hexagonal niobium nitride (P-62m, hexagonal), Va_{N}^{×} defect, 36-atom cell
functional: r²SCAN
mean outward shift of the defect site's first shell of neighbours: -0.006 Å
largest shift of a host atom: 0.062 Å

TlCl (Fm-3m)
functional: HSE06
volume: 34.5 Å³ per atom
observed: TlCl (Pm-3m): volume = 29.68 Å³/atom (diffraction)

orthorhombic CuAsTe3 (Cmc21, orthorhombic), (110) slab, 12.4 Å film
functional: r2SCAN+D4+SOC
remark: doubtful: it includes the strain energy of another functional's geometry
surface energy: 0.27 J/m²

monoclinic FeRuP4 (P2/m, monoclinic), (110) slab, 4.9 Å film
functional: HSE06
remark: doubtful: it includes the strain energy of another functional's geometry
surface energy: 1.09 J/m²

Nb3ReSe8 (Cm), sheet, 1 layer
functional: r²SCAN
electron affinity: 5.33 eV

tetragonal HfCo2Si2 (I4/mmm, tetragonal), Ga_{Si} defect, 1 in 10
functional: r2SCAN+SOC
remark: doubtful: it includes the strain energy of another functional's geometry
substitution energy: 1.16 eV

hexagonal GaMnTiC (P-6m2, hexagonal)
functional: GGA-PBEsol
density of states within about 0.4 eV of the Fermi level: 0.602 states/eV per atom
spin polarisation near the Fermi level: -19.54 %
largest spin moment on one atom: 1.024 μB

A15 chromium, Si_{Cr} defect (14-fold site), 1 in 32
functional: PET-OMAD-S (machine-learned potential)
substitution energy: -0.96 eV